Computed values

Formula & Space group & measured & Theory & Volume [Å³/atom] \\
\hline
BiCl₂N₂Sb & Cmmm, orthorhombic & - & PET-OMat-S (machine-learned potential) & 20.3 \\
Ti6O & P-31m & volume = 15.43 Å³/atom (diffraction) & WC & 14.9 \\